1. Cs5 In27 Na6 Sc36 Te74 (R3): r²SCAN+rVV10 calculated density 5.46 g/cm^3, decomposition energy ΔEd (compound minus competing phases) 57 meV atom⁻¹, E_coh 3.92 eV/atom, total DOS at the Fermi energy 0.04 per eV per atom
2. ZrTa2AlC2 (P63/mmc): r²SCAN calculated density 10.02 g/cm^3, decomposition energy ΔEd (compound minus competing phases) 6 meV atom⁻¹, E_coh 7.48 eV/atom, total DOS at the Fermi energy 0.24 per eV per atom
3. O4 Pb1 Sr3 (Fmm2): HSE cell volume per atom 17 A^3/atom
4. C15 Li1 Nb12 S6 Ta6 (P-31m): r²SCAN net spin moment 0.0 μB per atom
5. Ge1 Hf2 K1 Te2 (P-3m1): r²SCAN+rVV10 theoretical band gap 0.0 eV
6. Mg11 O48 Ru1 W12 (P2): r²SCANh E_f -2.5 eV/atom
7. ordered CaHf0.25Ti0.75O3 (P2_1/c): HSE net spin moment 0.0 μB per atom
8. Cs2 Hg1 O2 (I4/mmm): r²SCAN+rVV10 bulk modulus K 28 GPa
9. In1 O4 W1 (Cmmm): r²SCAN+U G 92 GPa, modulus of elasticity 241 GPa
10. Hf2 O6 Th1 (Pbcn): HSE cell volume per atom 13 A^3/atom
11. Co1 Ge1 Mo1 (F-43m), elements: metals: r²SCAN formation energy of the most stable exchange antisite pair 0.17 eV
12. CsNO2 (caesium nitrite) (P3_121): r²SCAN net spin moment 0.0 μB per atom
13. hP16-tungsten triboride: r²SCAN cell volume per atom 9 A^3/atom
14. Ca3 Mg1 Te4 (I4/mmm): r²SCAN+rVV10 cell volume per atom 31 A^3/atom
15. hexagonal gallium(II) telluride (P6_3/mmc): r²SCAN cell volume per atom 32 A^3/atom; vs measured: GaTe (C2/m): volume = 29.94 Å³/atom (diffraction)
16. B2 Fe1 Ge1 Mn4 (I4/mcm): r²SCAN G 109 GPa, modulus of elasticity 264 GPa
17. ordered KGa0.5Al0.5Te0.5Se1.5 (Cmmm), (110)-oriented surface: r²SCAN surface formation energy 0.2 J m⁻²
18. YMgCu4 (F-43m): r²SCAN theoretical band gap 0.0 eV
19. Cs2 I6 Si1 (Fm-3m): r²SCAN G 6 GPa, modulus of elasticity 14 GPa
20. SiTe2 (I-43m): the study of doping limits (r²SCAN, against HSE06's band edges) Fermi-level limit for hole doping, measured upward from the top of the valence band -0.07 eV, n-type doping limit below the CBM 0.27 eV, larger of the n-type and p-type doping limits 0.27 eV
21. Fe2 Ni13 Te1 (P4/mmm): r²SCAN E_f 0.0 eV/atom
22. Cl1 O5 Y1 Zr2 (P2_1/c): r²SCAN+rVV10 calculated density 5.28 g/cm^3, decomposition energy ΔEd (compound minus competing phases) 26 meV atom⁻¹, E_coh 7.22 eV/atom
23. K3Ta(O2)4 (potassium tetraperoxotantalate(V)) (I-42m): PBE0 E_f -1.4 eV/atom
24. Al2 Th1 (P6/mmm), (11-22)-oriented surface: r²SCAN surface formation energy 1.4 J m⁻²